Simulation summary

DFT (PBEsol) predicts that Ga2ScN3 in P3m1 has a static dielectric constant of 11.8.
GFN1-xTB (tight binding) predicts that ordered W0.75Mo0.25S2 in P-6m2 has a hole mass (harmonic mean over directions) of 0.703 m_e.
PBE+D3(BJ) gives ordered TiS1.25Se0.75 in P3m1 a formation energy of -1.17 eV per atom.
HSE06@PBE predicts that ordered Ge1.5Si1.5N4 in Pm has a calculated smallest direct gap of 4.665 eV.
PBE+U gives Ca4ScV2O9 in Fmm2 a lattice constant a of 5.298 Å, a lattice constant b of 28.32 Å and a lattice constant c of 5.458 Å.
HSE06@PBE predicts that InAl2P3 in R3 has a calculated band gap of 2.42 eV.
GFN1-xTB (tight binding) predicts that ordered NbS1.5Se0.5 in P3m1 (+2% biaxial strain in the (0001) plane) has a density of states within about 0.2 eV of the Fermi level of 1.556 states/eV per atom, an energy relative to the unstrained cell of 5.268 meV/atom and a mean in-plane stress, positive in tension of 2.222 GPa.
MACE-MPA-0 (machine-learned potential) gives ordered AlAs0.5Sb0.5 in P-4m2 (+2% biaxial strain in the (001) plane, other dimensions held) an energy relative to the unstrained cell of 8.085 meV/atom and a mean in-plane stress, positive in tension of 2.343 GPa.
PET-OMat-S (machine-learned potential) predicts that Cr4VN5 in R-3m has an elastic constant C44 of 148.3 GPa, a Poisson's ratio (Hill average) of 0.273, a longitudinal speed of sound in a polycrystal of 7.957 km/s, a transverse speed of sound in a polycrystal of 4.444 km/s and an elastic Debye temperature of 713.9 K.
HSE06@PBE predicts that sphalerite zinc selenide has a calculated band gap of 2.33 eV. In the lab, ZnSe (F-43m) shows a band gap of 2.69 eV (direct).
DFT (PBEsol) predicts that cubic perovskite BaFeO3 has a volume of 11.9 Å³ per atom. Experiment gives BaFeO3 (R3m) a volume of 13.08 Å³/atom (293 K, diffraction).
DFT (PBEsol) predicts that boron subphosphide in R-3m (+2% biaxial strain in the (10-10) plane) has a calculated smallest direct gap of 2.397 eV.
rigid-ion Morse (force field) gives SnGeSi2O8 in Immm a volume of 9.5 Å³ per atom.
r2SCAN meta-GGA predicts that Bi2FeNiO6 in R3 has a largest spin moment on one atom of 3.950 μB.
DFT (PBE) gives Sc2YN3 in C2/m (on the lattice of Sc2InN3) a density of states within about 0.4 eV of the Fermi level of 0.041 states/eV per atom.
HSEsol gives HfSnS4 in P-3m1 a calculated smallest direct gap of 2.372 eV.
PET-OMAD-S (machine-learned potential) gives Ga4B3P7 in Cm (+1.5% uniaxial strain along [001]) a volume of 16.1 Å³ per atom.
DFT (PBEsol) predicts that InCuOTe in Pmm2 (on the lattice of ScCuOTe) has a mean Fermi velocity of 2.737 10⁵ m/s.
r2SCAN meta-GGA predicts that Cs3MgBr5 in I4/mcm has an electron effective mass of 0.36 electron masses.
MACE-MPA-0 (machine-learned potential) gives Sr2TiRuO6 in I4/m an elastic constant C11 of 236.1 GPa, an elastic constant C12 of 107.2 GPa, an elastic constant C13 of 117.5 GPa, an elastic constant C33 of 257.5 GPa and an elastic constant C44 of -41.27 GPa.
MACE-MPA-0 (machine-learned potential) predicts that Ba2ZnMoO6 in Fm-3m (-2.25% biaxial strain in the (001) plane, other dimensions held) has an energy relative to the unstrained cell of 11.73 meV/atom and a mean in-plane stress, positive in tension of -6.529 GPa.
DFT (PBE) predicts that ZrNbSiGe in Pmm2 has a formation energy of -0.40 eV per atom.
DFT (PBE) predicts that rhombohedral lanthanum gallate has a volume of 12.2 Å³ per atom. Experiment gives LaGaO3 (R-3c) a volume of 11.91 Å³/atom (diffraction).
DFT (PBEsol) predicts that KLiTe in P4/nmm (+1.5% biaxial strain in the (001) plane) has a static dielectric constant of 8.7.